DFT results

PBEsol run on CsK3Au2As2 (Pm) finished: electron effective mass = 0.31 m_e
HSE12 run on HfCuZn2 (F-43m) finished: computed band gap = 0.0 eV
MACE-MPA-0 (machine-learned potential) run on orthorhombic Co5Ge (Amm2) finished: volume = 11 Å³/atom
HISS run on cubic Rh2CuAl (Fm-3m) finished: computed band gap = 0.0 eV
r2SCAN run on cubic VFeCoGa (F-43m), (001) plane strained biaxially by +0.8% (remark: doubtful) finished: density of states within about 0.2 eV of the Fermi level = 0.614 states/eV per atom, mean Fermi velocity = 2.027 10⁵ m/s, spin polarisation near the Fermi level = 55.14 %, largest spin moment on one atom = 1.160 μB, energy relative to the unstrained cell = 0.752 meV/atom, mean in-plane stress, positive in tension = 1.147 GPa
r2SCAN run on Hf2ScN (P63/mmc) finished: lowest optical phonon at the zone centre (negative if imaginary) = 40.64 cm⁻¹
PBEsol run on tetragonal KTlS2 (I4/mcm) finished: formation energy = -0.6 eV/atom
SevenNet-0 (machine-learned potential) run on tetragonal K2MgGeSe4 (I-42m) finished: volume = 28 Å³/atom
PBEsol run on cubic NaBaHgBi (F-43m) (remark: doubtful) finished: hole mass (harmonic mean over directions) = 0.190 m_e
PET-OMat-S (machine-learned potential) run on Mn2As (P4/nmm), +1% uniaxial strain along [100] finished: volume = 14 Å³/atom [measured: unstrained Mn2As (P4/nmm): volume 14.86 Å³/atom (diffraction)]
EV93 run on KBeSb (P63/mmc) finished: mean electronic relative permittivity = 7.536, long-wavelength refractive index (mean over directions) = 2.745
HSE06 run on rhombohedral Sc2PbSb (R-3m) finished: bulk modulus = 65 GPa